Calculated properties

trigonal SnPt2S6 (P-31m, no. 162), +1% (0001) biaxial strain by PBE+D3(BJ) → strain component in the direction normal to (0001) -1.405 %
cubic InN, -1.5% (001) biaxial strain by HSEsol → theoretical energy gap 0.3 eV; vs experiment: unstrained InN (zincblende, F-43m): band gap = 0.61 eV (direct)
hexagonal LaYN2 (P-6m2, no. 187), at 5 GPa by PBEsol (remark: doubtful) → theoretical energy gap 0.0 eV
tetragonal ordered PbS0.5Se0.5 (P4/mmm, no. 123), at 2 GPa by LDA → mean atomic volume 25 Å³/atom
LuSbV2O8 (I-4m2) by r²SCAN → magnetic moment per atom 0.0 Bohr magnetons per atom
beta′-CuZn by WC → mean atomic volume 12 Å³/atom; vs experiment: volume = 12.77 Å³/atom (diffraction)
rhombohedral ordered AlP0.8As0.2 (R3m, no. 160) by PET-MAD-S 1.6 (machine-learned potential) → elastic constant C44 40.51 GPa
trigonal TiSn2S3Se3 (P3m1, no. 156), uniaxial strain ε = -1.6% along [1-100] by PBE+D3(BJ) → σ_uniaxial (tensile > 0) -1.693 GPa
Hg2GaAlO4 (P-3m1) by PBE → mean atomic volume 13 Å³/atom
Pt8GeSi7 (Cm), +1% biaxial strain in the (010) plane by PET-OMAD-S (machine-learned potential) → E_strained − E_unstrained 1.736 meV per atom, average in-plane stress (σxx + σyy)/2 (tensile > 0) 1.843 GPa
KScHf2O6 (Amm2) by TPSS (remark: doubtful) → average electron effective mass 2.02 m_0
tetragonal BiVSi2S2 (P4mm, no. 99) by PBE → mean atomic volume 18 Å³/atom
orthorhombic NbTiO4 (Cmmm, no. 65) by PBEsol → mean atomic volume 11 Å³/atom
rhombohedral ordered In0.5Ga0.5P0.5Sb0.5 (R3m, no. 160), +1.5% (0001) biaxial strain by PBEsol → theoretical energy gap 0.0 eV
monoclinic InAlO3 (Cm, no. 8) by LDA → formation energy from the elements -2.5 eV atom⁻¹
hexagonal Ni6BSi2 (P-62m, no. 189), +1.6% (10-10) biaxial strain by PBEsol → D(E) averaged from about 0.2 eV below to about 0.2 eV above EF 0.444 states/eV per atom, E_strained − E_unstrained 4.415 meV per atom, average in-plane stress (σxx + σyy)/2 (tensile > 0) 4.597 GPa
trigonal Zr2TiN3 (P-3m1, no. 164) by rev-vdW-DF2 → theoretical energy gap 0.0 eV
rhombohedral ordered AlAs0.25Sb0.75 (R3m, no. 160), +3% (0001) biaxial strain, out-of-plane dimension fixed by PBEsol → average nearest-neighbor distance ⟨dNN⟩ 2.633 Å, d_min(Al–first shell) 2.489 Å, longest Al bond length in the first coordination shell 2.695 Å
trigonal PbSi5C3Ge3 (P3m1, no. 156) by PBEsol → D_calc 5.366 g/cc, average nearest-neighbor distance ⟨dNN⟩ 2.205 Å, a-axis lattice constant 3.119 Å, cell length c 22.09 Å, mean Pb-site bond distance (CN = 10) 3.182 Å
InS, nanosheet by PBE → ionization potential (IP) 6.3 eV
ZrSiO4 (P2) by SevenNet-l3i5+D3(BJ) (machine-learned potential) → mean atomic volume 17 Å³/atom; vs experiment: ZrSiO4 (I41/amd): volume = 10.90 Å³/atom (diffraction)
tetragonal LuYAl2O6 (P4/mmm, no. 123) by PBEsol (remark: doubtful: it includes the strain energy of another functional's geometry) → formation energy from the elements -3.3 eV atom⁻¹
tetragonal ScSbO4 (I4_1/amd, no. 141) by LDA → elastic constant C33 337.3 GPa, elastic constant C44 67.75 GPa, ν (Hill average) 0.382, polycrystalline P-wave velocity 6.519 km s⁻¹, polycrystalline transverse sound velocity 2.845 km s⁻¹, Debye temperature from elastic constants 411.1 K
LiZr2NiIn (Cmmm), -1% biaxial strain in the (001) plane by MACE-MPA-0 (machine-learned potential) → mean atomic volume 19 Å³/atom